Au₄Cu₃Mg₂ in C2/m, no. 12 / DFT-r2SCAN / ΔEf -0.28 eV atom⁻¹
KO₆Rb₃Se₂ in P-3m1, no. 164 / DFT-r2SCAN / principal EFG component Vzz at the K site -0.54 ×10²¹ V/m² / EFG asymmetry parameter η at the K site 0.00 / magnitude of the K quadrupole coupling constant 0.783 MHz / highest nuclear quadrupole resonance frequency of potassium 0.392 MHz / principal EFG component Vzz at the Se site -32.4 ×10²¹ V/m² / EFG asymmetry parameter η at the Se site 0.00
Na5CrCl8 in Cmmm / r2SCAN+U+rVV10 / mean Cr spin magnetic moment including the spin polarization it induces 3 μB
BiBr₆CsMg in P312, no. 149 / r2SCAN with spin–orbit coupling / spin splitting ΔEVB 120 meV / CB spin splitting 270 meV
K7LiSi8 in Pa-3 / DFT-r2SCAN / theoretical min. direct gap 2.12 eV
Rb2Re3S6 in C2/c / DFT-HSE06 / theoretical min. direct gap 2.22 eV / theoretical SOC-corrected band gap 2.16 eV / theoretical min. direct gap (incl. SOC) 2.16 eV
AgGaSe₂ (silver selenogallate) in P-4m2, no. 115 / r2SCAN+rVV10 shifted to the HSE06 gap / refractive index perpendicular to the c axis at 589 nm 2.76 / refractive index at 589 nm for light polarized along c 3.15 [measured: AgGaSe2 (I-42d): refractive index = 2.6838 (at 1045 nm, along c); AgGaSe2 (chalcopyrite, I-42d): refractive index = 2.614 (single crystal, at 5300 nm, in the basal plane)]
LaTaON2 in Pmc21 / r2SCAN with spin–orbit coupling / spin splitting ΔEVB 0.00 meV / CB spin splitting 35 meV / conduction-band spin-splitting coefficient α 0.55 eV Å